wurtzite zinc oxide (P63mc) by DFT (PBEsol) -> calculated smallest valence-to-conduction band gap at the same k-point 0.567 eV [experiment: band gap = 3.44 eV (wurtzite, direct, low temperature)]
LaCuAsCl (R3m) by DFT (PBE) -> harmonic mean of the directional hole effective masses 1.707 m_0
silver carbonate (P-1) by HSE06@PBE -> calculated band gap E_g 2.43 eV [experiment: Ag2CO3 (P21/m): optical gap = 2.36 eV (from a Tauc plot for an indirect gap, at an unstated temperature, by diffuse reflectance, on a powder)]
Au3CuSn4 (P-3m1) by PET-OMat-S (machine-learned potential) -> formation energy from the elements -0.17 eV per atom
Ta2Cr3NbC6 (Pmmm) by DFT (LDA) -> electronic DOS in a window of about ±0.4 eV centered on the Fermi energy 0.692 states/eV per atom, spin polarisation near the Fermi level 35.86 %, maximum site-projected spin moment 1.613 Bohr magnetons
ZrTiO4 (Pmn21), -1.5% biaxial strain in the (001) plane by rigid-ion Morse (force field) -> energy relative to the unstrained structure 5.774 meV atom⁻¹, mean in-plane stress σ_∥ (positive = tensile) -5.352 GPa
CuSnO2 (P4mm) by rev-vdW-DF2 (remark: doubtful) -> electronic DOS in a window of about ±0.2 eV centered on the Fermi energy 0.409 states/eV per atom, mean carrier speed at the Fermi energy 3.448 10⁵ m/s
indium (P63/mmc) by PBE+SOC (remark: doubtful) -> electronic DOS in a window of about ±0.2 eV centered on the Fermi energy 0.451 states/eV per atom, mean carrier speed at the Fermi energy 10.38 10⁵ m/s
ZrNb2N3 (Immm) by DFT (PBEsol) -> electronic DOS in a window of about ±0.2 eV centered on the Fermi energy 0.387 states/eV per atom
In4AlP5 (R3m) by DFT (LDA) -> atomic volume 24.1 Å^3/atom
BaAl2HfO6 (P4/mmm) by DFT (r2SCAN) -> atomic volume 10.4 Å^3/atom
ZrPtS4 (P2/m), -4.5% uniaxial strain along [010], other dimensions held by GW (G0W0 from PBE) -> calculated smallest valence-to-conduction band gap at the same k-point 1.042 eV
Ru3Ni (P-6m2), +1% biaxial strain in the (0001) plane by DFT (PBEsol) -> electronic DOS in a window of about ±0.2 eV centered on the Fermi energy 0.966 states/eV per atom, mean carrier speed at the Fermi energy 4.160 10⁵ m/s, energy relative to the unstrained structure 4.899 meV atom⁻¹, mean in-plane stress σ_∥ (positive = tensile) 6.221 GPa
GeSi11 (P3m1) by MACE-MPA-0 (machine-learned potential) -> atomic volume 20.6 Å^3/atom
GeO, sheet, on the lattice of NiO by hybrid DFT (HSE06) -> calculated band gap E_g 2.65 eV
fcc lanthanum trihydride, -0.5% uniaxial strain along [110] by MACE-MPA-0 (machine-learned potential) -> energy relative to the unstrained structure 0.098 meV atom⁻¹, stress along the uniaxial loading direction (positive for tension) -0.582 GPa